Cs2AgInCl6 double perovskite [Fm-3m]; r2SCAN+rVV10; volume 28.3 Å³/atom [experiment: volume = 28.68 Å³/atom (213 K, diffraction)]
KInS2 [C2/c], on the r2SCAN+rVV10 structure; r2SCAN0; calculated least direct gap 4.22 eV
rocksalt lithium iodide, structure relaxed with r2SCAN+rVV10; G0W0 from r2SCAN; calculated band gap 6.54 eV [experiment: optical gap = 5.94 eV (lowest exciton peak)]
C15 Al₂Lu; HSE06; formation energy -0.53 eV/atom
m-hafnia; PBE0; lattice constant a 5.127 Å; lattice constant b 5.175 Å; lattice constant c 5.301 Å; cell angle β 99.55 degrees [experiment: a = 5.116, b = 5.172, c = 5.295 Å (on the paper's own axes)]
6H-B Ba₃NiO₉Sb₂; r2SCAN+U (remark: in its own antiferromagnetic order); magnetic moment 0.00 μB/atom
fcc palladium hydride; r2SCAN; cohesive energy 3.27 eV per atom [experiment: cohesive energy = 3.29 eV per atom]
rhombohedral Fe₂LuO₄ [R3̄m]; revPBE+D3 (remark: D3 may have made this false); spin moment of Fe 3.37 μB
hexagonal hafnium diboride; rVV10; isotropic shear modulus 236 GPa; isotropic Young's modulus 540 GPa; isotropic Poisson's ratio 0.142; elastic constant C11 589 GPa; elastic constant C12 70.3 GPa; elastic constant C13 129 GPa [experiment: shear modulus = 223 GPa (ceramic), Young's modulus = 500 GPa (polycrystal), Poisson's ratio = 0.12 (AlB2 type)]
tetragonal Cu₂O₅S₂Sc₂Sr₃ [I4/mmm]; rev-vdW-DF2; lattice constant a 4.072 Å; lattice constant c 25.784 Å [experiment: a = 4.07, c = 26.02 Å (powder X-ray diffraction)]
Sb5O7I [P21/c], on the r2SCAN+rVV10 structure; G0W0 from r2SCAN; calculated least direct gap 4.29 eV [experiment: optical gap = 3.3 eV (2MC, single crystal, 298 K, optical absorption edge)]
orthorhombic Cs₂Ge₃MgSe₈ [P2₁2₁2₁]; HSE06; calculated least direct gap 2.64 eV [experiment: band gap = 2.04 eV (orthorhombic)]